DFT results

Compound	Symmetry	Case	Theory	Remark	Curie temperature TC from exchange parameters fitted to HSE06 energies of magnetic configurations [K]	experiment
VCuF6	P-1	transition: Curie	HSE06 fit to orders, Monte Carlo	-	17	-
Ni2BaF6	P-31m	-	HSE06 fit to orders, Monte Carlo	-	1	-
pyrochlore In2Mn2O7	-	couplings: orders-hse06, transition: Curie, tesla: 5, scale: 0.4	HSE06 fit to orders, Monte Carlo	with the couplings times 0.4	48	Curie temperature 121 K (roughly, from the spontaneous magnetisation)
Mn13Cu11O32	R3	transition: Curie	HSE06 fit to orders, Monte Carlo	-	100	-